Computed values

Task: estimate the DD-RSH-CAM result for CdHfO3 (space group R-3).
Answer: calculated band gap 5.70 eV

Task: estimate the MACE-MPA-0+D3(BJ) (machine-learned potential) result for Sn3ZrS3Se5 (space group Cm).
Answer: bulk modulus B0 29 GPa

Task: estimate the r²SCAN0 result for NaInO2 (space group R-3m) (-1.6% [1-100] uniaxial strain).
Answer: calculated band gap 4.73 eV
In experiments on unstrained NaInO2 (rhombohedral delafossite, R-3m), the band gap is 3.9 eV (powder, diffuse reflectance spectroscopy).

Q: What does HSE06 give for Pb3SnTi2O9 (space group Pm)?
A: The calculated lowest direct bandgap is 3.482 eV.

Task: estimate the PET-OMat-S (machine-learned potential) result for Ta2V2CrRh (space group Cm).
Answer: V/N 14.9 Å^3/atom

Task: estimate the LDA result for VMo8 (space group I4/mmm).
Answer: lowest zone-center optical phonon frequency (negative if imaginary) 149.4 cm-1

Task: estimate the PBEsol result for Cs3K2AgSb2 (space group R-3m) (-1.2% equibiaxial strain in (10-10)) (remark: doubtful).
Answer: directionally averaged hole effective mass (harmonic mean) 1.097 mₑ

Q: What does DSH give for Li6UO6 (space group R-3m) (+1% equibiaxial strain in (0001))?
A: The calculated band gap is 6.49 eV.